First-principles data

| formula | symmetry | case | functional | remark | highest Γ-point phonon frequency [cm^-1] | lab value |
|---|---|---|---|---|---|---|
| Y2ScInN4 | Pmm2 | - | PET-OMat-S (machine-learned potential) | without LO-TO splitting | 538 | - |
| ZnHg2Sn2Se5 | I-4m2, tetragonal | - | PET-MAD-S 1.6 (machine-learned potential) | without LO-TO splitting | 178 | - |
| TiZnCu2Te4 | Aem2, orthorhombic | - | MACE-MPA-0 (machine-learned potential) | without LO-TO splitting | 245 | - |
| CdAu2SiSe4 | Pmn2_1, orthorhombic | - | MACE-MPA-0+D3(BJ) (machine-learned potential) | without LO-TO splitting | 363 | - |
| Ag3Cs2FrSb2 | R-3m, rhombohedral | - | DFT (r2SCAN) | without LO-TO splitting | 194 | - |
| Zn4PbS3Se2 | I-4m2, tetragonal | - | DFT-PBEsol | without LO-TO splitting | 309 | - |
| TaW3Se8 | P-6m2 | - | GFN1-xTB (tight binding) | without LO-TO splitting | 308 | - |
| RhCoNaF6 | P312, trigonal | - | PET-OMat-S (machine-learned potential) | without LO-TO splitting | 495 | - |
| ordered YTe0.5S0.5 | R3m, rhombohedral | - | PET-MAD-S 1.6 (machine-learned potential) | without LO-TO splitting | 291 | - |
| Al3Co4W | I4/mmm, tetragonal | - | DFT-PBEsol | without LO-TO splitting | 387 | - |
| VNbLi2Te4 | P-6m2, hexagonal | - | DFT (r2SCAN) | without LO-TO splitting | 339 | - |
| PtRu6Rh | P-6m2, hexagonal | - | hybrid DFT (HSE06) | without LO-TO splitting | 234 | - |
| PtBa4 | Pm-3m, cubic | - | HISS | without LO-TO splitting | 88 | - |
| Fe4MnV5 | P4/mmm, tetragonal | - | DFT (r2SCAN) | doubtful; without LO-TO splitting | 296 | - |
| CoRu3NbHf3 | Amm2, orthorhombic | - | MACE-MPA-0 (machine-learned potential) | without LO-TO splitting | 200 | - |
| BiSbSe3 | C2/m, monoclinic | - | DFT (LDA) | without LO-TO splitting | 186 | - |
| PdRb2F3Cl | Amm2, orthorhombic | - | DFT-PBEsol | without LO-TO splitting | 504 | - |
| Ni2Cu4Ti2B | I4/mmm, tetragonal | - | DFT-PBEsol | without LO-TO splitting | 617 | - |
| Al8Ga4PtCoY2 | I4/mmm, tetragonal | - | SevenNet-l3i5 (machine-learned potential) | without LO-TO splitting | 358 | - |
| In2Zn2N2SO | Pm, monoclinic | - | DFT-PBEsol | without LO-TO splitting | 575 | - |
| Ti4Si2SnPb | P2/m, monoclinic | - | MACE-MPA-0 (machine-learned potential) | without LO-TO splitting | 344 | - |
| LaBa2SbO6 | P4/mmm, tetragonal | - | MACE-MPA-0 (machine-learned potential) | without LO-TO splitting | 652 | - |
| ordered GaSe0.5S0.5 | R3m, rhombohedral | (0001) biaxial strain, ε = +2% | PET-OMat-S+D3(BJ) (machine-learned potential) | without LO-TO splitting | 315 | unstrained GaSe0.5S0.5 (alloy, layered hexagonal, P63/mmc): highest zone-centre phonon = 340 cm⁻¹ (Raman spectroscopy) |
| Ru2As3P | Pm | - | PET-OMAD-S (machine-learned potential) | without LO-TO splitting | 400 | - |